Calculated properties

formula & space group & case & functional & remark & result & observed \\
\hline
InMgPd$_2$ & Fm-3m & - & r²SCAN & - & hyperbolic window width ΔE 0.00 eV; C* 30; lightness L* 81; a* value 7; yellowness (b*) 29; lowest plasma energy ħω_p over all polarisations 8.01 eV & - \\
C$_3$La$_{12}$Sn$_4$ & Im-3m & - & r²SCAN & - & maximum local magnetic moment 0.04 Bohr magnetons; volume magnetization μ$_{0M}$ 0.03 T; absolute value of the spin polarization at E$_F$ 2 % & - \\
As$_2$Cs$_3$Tl$_3$ & R-3m & - & r2SCAN+rVV10 & - & calculated density 6.56 g/cc; ΔE vs. competing phases 220 meV atom⁻¹; energy of cohesion 2.11 eV per atom; N(E$_F$) 0.70 per eV per atom & - \\
H$_4$NbSc & P4/mmm & - & r²SCAN & - & formation energy per atom -0.51 eV per atom & - \\
B$_2$O$_4$Sr & C2/c & - & r²SCAN & - & calculated density 3.35 g/cc; ΔE vs. competing phases 10 meV atom⁻¹; energy of cohesion 6.56 eV per atom & - \\
MgSb$_2$Te$_4$ & R-3m & - & rev-vdW-DF2 & - & calculated density 5.92 g/cc; ΔE vs. competing phases 9 meV atom⁻¹ & - \\
B$_3$Ca$_4$LiO$_9$ & Cc & - & r²SCAN & - & calculated bandgap 4.82 eV & - \\
Ba$_3$GeO$_9$Ti$_2$ & P-3m1 & - & r²SCAN & - & volume per atom 12.5 Å^3/atom & - \\
InNaO$_2$ & R-3m & temperature: 300 & Boltzmann equation in PET-MAD (on a structure that the potential relaxed and DFT didn't) & - & MFP below which phonons contribute 50% of κ$_{lat}$ at 300 K (ML potential, BTE) 27.9 nm & - \\
Cd$_5$I$_2$Se$_4$ & P-4m2 & - & optB86b-vdW & - & calculated bandgap 0.86 eV & - \\
BaGaNdO$_4$ & P2$_1$2$_1$2$_1$ & - & r²SCAN & - & volume per atom 14.8 Å^3/atom & volume 14.85 Å³/atom (diffraction) \\
La2FeVO6 & P21/c & - & r2SCAN+U & - & volume per atom 12.2 Å^3/atom & - \\
PtScZn & Pnma & - & r2SCAN+rVV10, for the best-conducting or the mean polarisation & above a zero of ε1 at 3.43 eV that is too damped to count & lowest plasmon energy for the most conductive or the average polarisation 12.74 eV & - \\
BrLuS & Pmmn & - & r2SCAN+D4 & without LO-TO splitting & highest-frequency Γ mode without LO–TO splitting 327 1/cm & - \\
CIY$_2$ & P6$_3$/mmc & - & r2SCAN+rVV10 & - & hyperbolic window width ΔE 0.29 eV; C* 5; lightness L* 61; a* value -5; yellowness (b*) 1; lowest plasma energy ħω_p over all polarisations 1.54 eV & - \\
Na$_3$PaTe$_4$ & Cmmm & - & r2SCAN+rVV10 & - & static k value 13.2 & - \\
Al$_7$Zn & Fm-3m & - & PBEsol, fully quasi-harmonic & - & mean linear thermal expansion coefficient at 300 K (full QHA, PBEsol) 25.4 ppm/K & - \\
K$_2$O$_9$Si$_4$ & P6$_3$/m & temperature: 300, bands: hse06, carriers: holes, doping: 19 & AMSET (r2SCAN's bands fitted to HSE06's, with spin-orbit coupling) & - & AMSET thermopower at 300 K for 10¹⁹ cm⁻³ hole doping 454 uV/K; AMSET power factor S²σ at optimal hole doping at 300 K 17.6 μW/(cm K²); p-type zT_max at 300 K for an assumed κ$_{lat}$ 0.35 & - \\
N$_3$NaZr$_2$ & Immm & - & r²SCAN & - & effective mass of the large hole polaron 0.565 m_0; electron Fröhlich coupling constant α 0.90; large electron polaron binding energy 66.6 meV; Fröhlich α$_h$ 1.05; large hole polaron binding energy 78.2 meV; average energy of the polar LO modes 73 meV & - \\
NbSbO4 & Pnna & - & r2SCAN with independent particles and HSE06's gap, at 589 nm & - & birefringence at 589 nm (if below the direct band gap) 0.065; refractive index n at 589 nm (below the direct band gap) 2.39 & - \\
Li$_2$N$_2$Th & P-3 & - & r2SCAN+rVV10 & - & DOS effective mass of electrons m$_{de}$ 3.60 m_0; electron effective mass in the lightest direction 1.40 m_0; effective electron mass m$_n$* in the direction of largest mass 1.55 m_0; interband spacing to the next-higher band at the electron band edge 0.06 eV; hole density-of-states effective mass 1.04 m_0; smallest principal effective mass of holes 0.95 m_0 & - \\
Br$_2$ILi$_2$Pr & R3m & - & PBEsol, Reuss's bound at 300 K & - & PBEsol Reuss bulk modulus K$_R$ at 300 K 31 GPa & - \\
BaHg$_2$O$_2$ & C2/m & - & r2SCAN+rVV10 & - & volume per atom 21.9 Å^3/atom & - \\
brucite (H$_2$MgO$_2$) & - & - & r²SCAN & - & calculated density 2.42 g/cc; energy of cohesion 4.28 eV per atom & density 2.39 g/cm³ (brucite), cohesive energy 2005.9 kJ/mol (298.15 K, atomisation enthalpy at 298 K) \\
C$_4$MoTa$_3$ & Pm-3m & - & r²SCAN & - & formation energy per atom -0.47 eV per atom & - \\
TiAl3-type InPd$_3$ & - & - & r²SCAN & - & minimum eigenvalue of the electron-phonon resistivity tensor ρ$_e$-ph at 300 K 3.77 μΩ cm; electrical resistivity anisotropy ratio (max/min) 1.32; phonon-limited resistivity at 77 K from the Ziman formula (r2SCAN) 0.81 μΩ cm; phonon-limited temperature coefficient of resistivity α (r2SCAN, 300 K) 0.352 % per K; Drude momentum relaxation time at T = 300 K calculated with r²SCAN 31.1 fs; ħω_p (r²SCAN) 5.91 eV & - \\
K2PdAs2 & Cmcm & - & r2SCAN, of the electrons alone, at long wavelengths & - & double refraction 0.613; real part of the refractive index 2.745 & - \\
Cu$_4$InMg & F-43m & - & r²SCAN & - & ρ$_{ph}$(300 K) along the best-conducting direction (r2SCAN) 8.98 μΩ cm; ratio of the largest to the smallest principal resistivity calculated with r2SCAN 1; phonon-limited resistivity at 77 K from the Ziman formula (r2SCAN) 1.58 μΩ cm; phonon-limited temperature coefficient of resistivity α (r2SCAN, 300 K) 0.36 % per K; Drude momentum relaxation time at T = 300 K calculated with r²SCAN 11.5 fs; ħω_p (r²SCAN) 6.89 eV & - \\
Br$_6$TaTl & C2/c & - & r2SCAN+rVV10 & - & calculated bandgap 2.02 eV & - \\
CsCl-type HfOs & - & - & r²SCAN & - & magnetic moment per atom 0.00 Bohr magnetons per atom & - \\
Be$_2$N$_3$Re$_2$ & P-3m1 & - & r²SCAN & - & formation energy per atom -0.72 eV per atom & - \\
BrCd$_2$Cl$_4$Li & P3m1 & - & r²SCAN & - & ion-clamped dielectric constant 3.18 & - \\